Computed values

- LaAl₂Ge₂ [P3̄m1, #164]: r2SCAN ρλ along the c-axis 75.46 10⁻¹⁶ Ω m²
- Hf2VTiN4 [I4/mmm]: PET-OMat-S (machine-learned potential) (remark: not the ground state; without LO-TO splitting) maximum zone-center phonon frequency (no LO-TO splitting) 618 1/cm
- NiCuSn [I4mm, #107]: BLYP formation enthalpy 0.10 eV per atom
- double perovskite Ba₂ZnWO₆: PBEsol lattice constant a 8.089 Å, crystallographic density Dx 7.778 g/cc, average nearest-neighbor distance 2.135 Å; vs experimental value: a = 8.118 Å (powder XRD)
- cubic diamond (C), ε_biax = +2% in the (001) plane: PBEsol computed lowest direct band-gap energy E_dir 5.032 eV; vs experimental value: unstrained C (diamond, Fd-3m): smallest direct gap = 7.35 eV
- Be [P6₃/mmc, #194], under an applied pressure of 2.5 GPa: PBEsol mean atomic volume 7.7 Å³/atom; vs experimental value: Be (P63/mmc) at ambient pressure: volume = 8.11 Å³/atom (diffraction)
- delafossite AgInO₂, ε_biax = +1% in the (0001) plane: PBEsol mean atomic volume 14.8 Å³/atom; vs experimental value: unstrained AgInO2 (R-3m): volume = 14.63 Å³/atom (diffraction)
- GaBAs₂ [R3m, #160], ε_biax = -0.75% in the (0001) plane: revPBE E(ε) − E(0) 1.251 meV per atom, mean in-plane normal stress in the tension-positive convention -1.365 GPa
- CaCl2 [Fm-3m]: PET-OMAD-S+D3(BJ) (machine-learned potential) longitudinal sound velocity vl (polycrystalline) 5.011 km s⁻¹, vt (polycrystal) 2.426 km s⁻¹, Debye temperature ΘD from the average sound velocity 284.0 K
- antifluorite Mg2Ge [Fm-3m], at 3 GPa: HSE06 computed lowest direct band-gap energy E_dir 2.101 eV; vs experimental value: Mg2Ge (antifluorite, Fm-3m) at ambient pressure: smallest direct gap = 1.64 eV (E0 transition at k = 0, tentative assignment, electroreflectance)
- Cu [Fm-3m], +1.6% biaxial strain in the (001) plane: r2SCAN basal-plane ρe-ph at 300 K 1.738 μΩ cm, e-ph resistivity at 300 K (I ∥ c) 1.760 μΩ cm, electron-phonon interaction constant lambda 0.128, electronic mean free path ℓ at 300 K 39.14 nm; vs experimental value: unstrained Cu (Fm-3m): resistivity = 1.68 μΩ cm (bulk), electron–phonon coupling constant = 0.08 (femtosecond pump-probe reflectivity); unstrained Cu (fcc, Fm-3m): resistivity = 1.72 μΩ cm (293 K)
- Ta2Mo2CN [I-4m2]: MACE-MPA-0 (machine-learned potential) second-order elastic constant C44 72.45 GPa, Voigt-Reuss-Hill Poisson ratio ν_VRH 0.350, longitudinal sound velocity vl (polycrystalline) 5.045 km s⁻¹, vt (polycrystal) 2.422 km s⁻¹, Debye temperature ΘD from the average sound velocity 347.5 K